Simulation summary

* 2H-CuInO2 (P6_3/mmc): PET-OMAD-S (machine-learned potential) (remark: without LO-TO splitting) highest-frequency Γ mode without LO–TO splitting 705 cm⁻¹ [experiment: CuInO2 (3-layer polytype, R-3m): highest zone-centre phonon = 678 cm⁻¹ (powder, Raman)]
* rock-salt PbTe (Fm-3m): DFT (LDA) (remark: without LO-TO splitting) highest-frequency Γ mode without LO–TO splitting 47 cm⁻¹ [experiment: highest zone-centre phonon = 31.7 cm⁻¹ (a transverse optical mode, at 300 K)]
* trigonal GaAlN2 (P3m1), (0001) biaxial strain, ε = +1%: DFT-PBEsol (remark: without LO-TO splitting) highest-frequency Γ mode without LO–TO splitting 692 cm⁻¹
* hexagonal TaWMoP3 (P-6): DFT-PBEsol (remark: without LO-TO splitting) highest-frequency Γ mode without LO–TO splitting 427 cm⁻¹